DFT-PBEsol predicts that Cd₃MnAs₂I₂ [P3m1] (ISPIN = 1) has an average volume per atom of 29.6 Å^3/atom. rev-vdW-DF2 gives InGa₄AlN₆ [P3m1] an average volume per atom of 12.1 Å^3/atom. DFT-r2SCAN predicts that B2 CoAl [Pm-3m] (external pressure of 9 GPa) has an average volume per atom of 10.8 Å^3/atom. GFN1-xTB (tight binding) predicts that Sn₂GeSi [Pmm2] ((001) plane strained biaxially by +3%) has an average volume per atom of 28.1 Å^3/atom. DFT-PBEsol predicts that PbGeCSi [P3m1] ((0001) plane strained biaxially by -2.4%) has an average volume per atom of 19.0 Å^3/atom. CHGNet 0.3.0 (machine-learned potential) gives delafossite ScCuO₂ [R-3m] (external pressure of 1.5 GPa) an average volume per atom of 12.9 Å^3/atom. In the lab, ScCuO2 (R-3m) at ambient pressure shows a volume of 12.75 Å³/atom (diffraction). PBE+U predicts that Li2Cr3VO8 [C2/m] has an average volume per atom of 10.5 Å^3/atom. PET-OMAD-S+D3(BJ) (machine-learned potential) predicts that Ga₄TeSe₂S [P3m1] (P3m1-ordered, unlike-pair fraction 25%) has an average volume per atom of 23.5 Å^3/atom. DFT-PBE predicts that Cs2PdC2 [P-3m1] has an average volume per atom of 30.3 Å^3/atom. Experiment gives Cs2PdC2 (P-3m1) a volume of 29.02 Å³/atom (diffraction). vdW-DF-cx predicts that Ge₂SeTe [R-3m] has an average volume per atom of 24.7 Å^3/atom. PET-OMAD-S+D3(BJ) (machine-learned potential) predicts that CdZnSe₂ [P3m1] has an average volume per atom of 24.4 Å^3/atom. PET-OMat-S (machine-learned potential) gives In₃As₂Sb [P3m1] an average volume per atom of 31.9 Å^3/atom.